Computed values

1. B4 Ca1 Y1 (P6/mmm): optB88-vdW volume 12.2 Å³ per atom
2. Mo1 Nb1 W4 (C2/m), -3% strain applied along the [010] axis: WC volume 15.9 Å³ per atom
3. Au3CuAg2 (C2/m), +3% uniaxial strain along [010]: EAM (force field) volume 16.1 Å³ per atom
4. Li1 O2 Rb1 (P6$_3$/mmc): SevenNet-0 (machine-learned potential) volume 14.1 Å³ per atom
5. Ti4Ir (I4/m): r2SCAN+rVV10 volume 15.9 Å³ per atom
6. Ru1 V5 (Cmmm): HISS+SOC volume 12.9 Å³ per atom
7. Al1 Cu1 Ni1 Zr1 (F$\bar{4}$3m): SOGGA11 volume 15.3 Å³ per atom
8. Y4HfZrN6 (C2/m), -1.2% biaxial strain in the (001) plane: DFT (PBEsol) volume 13.0 Å³ per atom
9. GaAl3As2Sb2 (P3m1): DFT-LDA volume 25.3 Å³ per atom
10. Al1 Ba4 Ga1 Te8 (Pm): rev-vdW-DF2 volume 37.2 Å³ per atom
11. Ge2 S1 Te3 (Cm), +0.8% (001) biaxial strain: HSE06+D3(BJ) (remark: doubtful: a label or description may not fit the structure that was computed) volume 31.0 Å³ per atom
12. Ca1 N1 Nb1 O2 (P4mm): DFT (PBEsol) volume 13.4 Å³ per atom
13. AgBSe2 (C2/m): hybrid DFT (HSE06) volume 20.7 Å³ per atom
14. rock salt gallium(II) telluride (Fm$\bar{3}$m): PET-OMAD-S (machine-learned potential) volume 24.3 Å³ per atom [experiment: GaTe (C2/m): volume = 29.94 Å³/atom (diffraction)]
15. Cd3 Hg1 Te4 (R3m), +2.25% strain applied along the [1$\bar{1}$00] axis: DFT (PBEsol) volume 34.5 Å³ per atom
16. CuAl$_2$ (copper dialuminide) (Cmcm): r2SCAN+SOC volume 14.3 Å³ per atom [experiment: CuAl2 (I4/mcm): volume = 14.96 Å³/atom (diffraction)]
17. C2 Si1 Ti3 (P6$_3$/mmc): DFT-LDA volume 11.5 Å³ per atom [experiment: volume = 11.89 Å³/atom (diffraction)]
18. CsNCO (R3m): PBE0 volume 27.6 Å³ per atom
19. Zr2AuZn (P4mm): DFT (r2SCAN) volume 19.3 Å³ per atom
20. Ge1 Hf1 Se4 (I4$_1$/a), +2.4% strain applied along the [100] axis: DFT (r2SCAN) volume 23.1 Å³ per atom
21. C40 VSi2 (P6222), +2% biaxial strain in the (11-20) plane: HISS volume 12.5 Å³ per atom [experiment: unstrained VSi2 (P6422): volume = 12.82 Å³/atom (diffraction)]
22. delafossite LaCuO$_2$ (R$\bar{3}$m), +2% strain applied along the [11$\bar{2}$0] axis: hybrid DFT (HSE06) volume 18.2 Å³ per atom [experiment: unstrained LaCuO2 (R-3m): volume = 18.10 Å³/atom (diffraction)]
23. Au1 Ba2 Ca1 Sr1 (P4/mmm): DFT (PBEsol) volume 47.0 Å³ per atom
24. ThSe2Cl2 (C2/m): rVV10 volume 29.6 Å³ per atom
25. Cu2 Na1 P1 S3 Se1 (Cm): hybrid DFT (HSE06) volume 20.1 Å³ per atom
26. Al1 Ga1 S2 Se1 (Cm), +1% (100) biaxial strain: PET-OMAD-S (machine-learned potential) volume 22.8 Å³ per atom
27. Ag7 Ni1 (Fm$\bar{3}$m): OFR2 volume 16.0 Å³ per atom
28. VTi2SiC4 (P3m1): hybrid DFT (HSE06) volume 11.8 Å³ per atom
29. CoGe (cobalt monogermanide) (Pnma), -1% (010) biaxial strain: PET-OMAD-S (machine-learned potential) volume 12.7 Å³ per atom
30. LiZnAs (lithium zinc arsenide) (P6$_3$/mmc): DFT (PBEsol) volume 17.7 Å³ per atom
31. Ge8 Si1 Sn3 (P3m1): GFN1-xTB (tight binding) volume 25.9 Å³ per atom
32. Ga2 Zr1 (P6/mmm): HISS volume 17.5 Å³ per atom [experiment: Ga2 Zr1 (Cmmm): volume = 17.69 Å³/atom (diffraction)]